DFT results

K₂CdPbO₄ (I4̄2m, tetragonal) by r²SCAN -> enthalpy of formation -1.2 eV/atom
TaNb₃N₄O₄ (Cm, monoclinic) by r²SCAN (remark: doubtful) -> effective mass of electrons 1.51 m_e
CdPdAu₆ (I4/mmm, tetragonal) by HSEsol -> theoretical energy gap 0.0 eV
L12 TiPd₃, +1.5% biaxial strain parallel to (111), zero out-of-plane strain by HISS -> lowest optical-branch frequency at the BZ center (negative for an imaginary mode) 99.10 cm⁻¹
Ca₂CuO₂F₂ (I4/mmm, tetragonal) by DFT-LDA -> enthalpy of formation -3.0 eV/atom
ordered BeS₀.₅Te₀.₅ (I4̄2d, tetragonal), +3.6% biaxial strain parallel to (001), zero out-of-plane strain by GGA-PBEsol -> ε(0) 9
Fr₂NaInF₆ (Fm3̄m, cubic) by GGA-PBEsol -> Poisson's ratio (Voigt–Reuss–Hill average) 0.288, isotropic aggregate V_P 3.112 km s⁻¹, transverse wave speed c_T in a polycrystalline solid 1.699 km s⁻¹, Debye temperature (elastic) 214.8 K
AlIn₂Se₂S₂ (C2/m, monoclinic) by mBEEF -> enthalpy of formation -0.6 eV/atom
ZrAgAl (Amm2) by GGA-PBEsol (remark: doubtful: it relaxed to a cell whose proportions differ from the given one's by over 8%) -> V/N 18 Å³/atom
Ba₄Ga₄Al₃Si (I4̄2m, tetragonal) by vdW-DF2 (remark: doubtful: it includes the strain energy of another functional's geometry) -> enthalpy of mixing ΔH_mix from the P4/nmm end members BaGaAl and BaGaSi 15.94 meV per atom
ordered In₀.₇₅Al₀.₂₅N (P4̄3m, cubic) by GGA-PBEsol -> theoretical minimum direct band gap 0.505 eV
Zr₂V₃Ir (R3̄m, rhombohedral) by HSE -> density of states N(E) averaged over approximately E_F ± 0.2 eV 0.287 states/eV per atom
InWO₄ (Cmmm, orthorhombic) by GGA-PBEsol -> lowest optical-branch frequency at the BZ center (negative for an imaginary mode) 99.14 cm⁻¹
Mg2ScSn (P4/mmm), at 2 GPa by GGA-PBEsol -> density of states N(E) averaged over approximately E_F ± 0.2 eV 0.367 states/eV per atom, average Fermi velocity 6.445 10⁵ m/s
NbTiMo₄ (Cmmm, orthorhombic) by SevenNet-l3i5 (machine-learned potential) (remark: without LO-TO splitting) -> ω_max(Γ) 236 cm⁻¹
HfZrSn2Te8 (I-4m2) by HSE -> V/N 35 Å³/atom
BaCF (C2/m, monoclinic) by DD-RSH-CAM -> theoretical energy gap 6.6 eV
orthorhombic tridymite (SiO2) (C2221), +1.6% uniaxial strain along [100] by HSE -> largest Si–ligand distance in the first coordination shell 1.610 Å, average Poisson strain 0.349 %
ScAu₂Ga (Fm3̄m, cubic) by GGA-PBEsol -> elastic stiffness c44 34.10 GPa, ħω_p (directional average) 6.301 eV, direction-averaged ρλ 10.32 10⁻¹⁶ Ω m², Poisson's ratio (Voigt–Reuss–Hill average) 0.440
Ru₂Ge (Fm3̄m, cubic) by HSEsol -> theoretical energy gap 0.0 eV
InScB₂P₄ (I4̄2m, tetragonal) by HSE -> theoretical energy gap 0.6 eV
PtCuAgZn (P4mm, tetragonal) by HSE -> bulk modulus B 129 GPa
Cu₂SnSiAs₄ (I4̄2m, tetragonal) by DFT-LDA -> V/N 21 Å³/atom
K2NiF4-type Ca₂SiO₄ (I4/mmm, tetragonal), +4.5% shear, axes [001] and [100] by WC -> total energy per atom referenced to zero strain 7.189 meV per atom, shearing stress (τ) 4.797 GPa
ordered Mg₀.₅Zn₀.₅La₂ (P4/mmm, tetragonal) by GGA-PBEsol -> density of states N(E) averaged over approximately E_F ± 0.2 eV 1.257 states/eV per atom, ħω_p (directional average) 4.039 eV, ab-plane unscreened plasma frequency 4.507 eV, ħω_p,c 2.885 eV, direction-averaged ρλ 12.38 10⁻¹⁶ Ω m², basal-plane ρλ 10.42 10⁻¹⁶ Ω m²
YAl₂S₃ (P3̄m1, trigonal) by GGA-PBEsol -> elastic stiffness c33 144.5 GPa, elastic stiffness c44 71.76 GPa, Poisson's ratio (Voigt–Reuss–Hill average) 0.217, isotropic aggregate V_P 6.513 km s⁻¹, transverse wave speed c_T in a polycrystalline solid 3.916 km s⁻¹, Debye temperature (elastic) 497.0 K
BaAu2Cu3 (P6/mmm) by SG4 -> V/N 18 Å³/atom
ordered MgSe₀.₂₅Te₀.₇₅ (I4̄2m, tetragonal) by GGA-PBEsol -> ε(0) 8
zinc-blende BeSe (F-43m), +1% biaxial strain in the (001) plane, other dimensions held by GGA-PBEsol (remark: without LO-TO splitting) -> ω_max(Γ) 495 cm⁻¹ [expt.: BeSe (F-43m): highest zone-centre phonon 501 cm⁻¹ (film, Raman scattering)]
Rb2InSbTe4 (P2/m) by PET-MAD-S 1.6 (machine-learned potential) (remark: without LO-TO splitting) -> ω_max(Γ) 148 cm⁻¹
CuCNTe (R3m, rhombohedral) by r²SCAN (remark: doubtful: two programs disagree under PBEsol) -> directionally averaged lattice thermal conductivity κ_L at room temperature 3.739 W/m·K, lattice thermal conductivity perpendicular to the c axis at room temperature 2.946 W/m·K, c-axis component of the lattice thermal conductivity tensor at room temperature 5.327 W/m·K, orientation-averaged phonon thermal conductivity at room temperature for isotopically pure material 3.761 W/m·K
WRu₃Cu₂ (P4/mmm, tetragonal) by PET-OMAD-S (machine-learned potential) -> bulk modulus B 241 GPa